{"formula": "CdI2-type GeI2", "sg": "P-3m1", "case": "start: r²SCAN", "expt.": "band gap = 2.59 eV (optical measurement)", "xc": "GW (G₀W₀@r2SCAN)", "calculated Eg [eV]": 2.77}